Simulation summary

* maldonite (BiAu2): PET-OMAD-S (machine-learned potential) polycrystalline longitudinal sound velocity 3.096 km s⁻¹, S-wave velocity of the polycrystalline material 1.254 km s⁻¹, Debye temperature from elastic wave velocities 153.7 K [experiment: Debye temperature = 153 K (cubic Laves phase, single crystal, calorimetric, low-temperature heat capacity)]
* yttrium disilicide in I4/mmm: r2SCAN meta-GGA volume per atom 22.0 Å³/atom [experiment: YSi2 (P6/mmm): volume = 17.53 Å³/atom (diffraction)]
* pyrite-type platinum diantimonide: PET-OMAD-S (machine-learned potential) volume per atom 22.5 Å³/atom [experiment: volume = 22.28 Å³/atom (diffraction)]
* rock-salt calcium monoselenide in Fm-3m, P = 2 GPa: DFT (PBEsol) a 5.798 Å, ρ_calc 4.056 g/cm^3, mean distance to the closest neighbouring atom 2.899 Å, d_min(Se–first shell) 2.899 Å, d_max from Se to its first coordination shell 2.899 Å, volumetric strain -3.488 % [experiment: CaSe (cubic, Fm-3m) at ambient pressure: density = 3.8 g/cm³ (298 K); CaSe (rocksalt, Fm-3m) at ambient pressure: a = 5.91 Å]
* Zn3Hf in Fm-3m: DFT-LDA lowest q = 0 optical phonon frequency ν_opt (minus sign if imaginary) 157.4 1/cm
* indium mononitride, under biaxial strain of +3% in the (0001) plane, other dimensions fixed: PBE+D4 strain energy per atom 25.30 meV atom⁻¹, average in-plane normal stress (+ tensile, − compressive) 7.915 GPa
* D022 titanium trialuminide, (001) biaxial strain, ε = +1.5%: DFT-LDA calculated VBM–CBM gap 0.00 eV [experiment: unstrained TiAl3 (phase not stated): band gap = 0 eV (metallic, no gap)]
* antifluorite Na2Se in Fm-3m, at 2 GPa: TASK average electron effective mass 0.33 mₑ